First-principles data

[PBEsol] TaNbCu3Al3 in P4mm, ε_biax = +3% in the (001) plane, all other strains zero (remark: without LO-TO splitting): highest optical phonon frequency at Γ = 305 cm^-1
[rigid-ion Morse (force field)] LiZn2AlO4 in I-42m: average volume per atom = 11 Å3/atom
[PBEsol] AlVO4 in Cmcm: K0 = 114 GPa
[HSE06] CaVO3 in Cmcm: average volume per atom = 17 Å3/atom
[r2SCAN+rVV10] La2Pt2Al in Immm (remark: doubtful: it includes the strain energy of another functional's geometry): formation energy per atom = -1.1 eV atom⁻¹
[PET-OMat-S+D3(BJ) (machine-learned potential)] Ag2Au2SeS in Pm (remark: doubtful: it relaxed to a cell whose proportions differ from the given one's by over 8%): average volume per atom = 23 Å3/atom
[PBEsol] Ba2SiO4 in Fddd: lowest zone-center optical phonon frequency (negative if imaginary) = 35.40 cm^-1, mean high-frequency relative permittivity = 3.387, n∞ (orientational average) = 1.840; vs expt.: Ba2SiO4 (Pnma): refractive index = 1.81 (at 589 nm, least principal value, immersion)
[DD-r2SCANH] Cs2AuI in Cmcm: calculated energy gap = 2.2 eV
[MS2] TaHfWMo in F-43m: formation energy per atom = 0.0 eV atom⁻¹
[r2SCAN] Cs2AgYCl6 in Fm-3m, using the Cs2AgSbCl6 cell parameters: average nearest-neighbour interatomic distance = 2.866 Å, average Y-site bond length (6 nearest neighbors) = 2.625 Å
[LC-ωPBE] wurtzite CdS in P63mc, -2% uniaxial strain along [0001]: calculated direct gap Eg,dir = 7.086 eV; vs expt.: unstrained CdS (greenockite, P63mc): band gap = 2.4 eV
[PET-MAD-S 1.6 (machine-learned potential)] Hg3SSe2 in P3m1, -2.4% uniaxial strain along [11-20], other dimensions held: ΔE vs. the undeformed cell = 3.542 meV per atom, stress along the uniaxial loading direction (positive for tension) = -1.640 GPa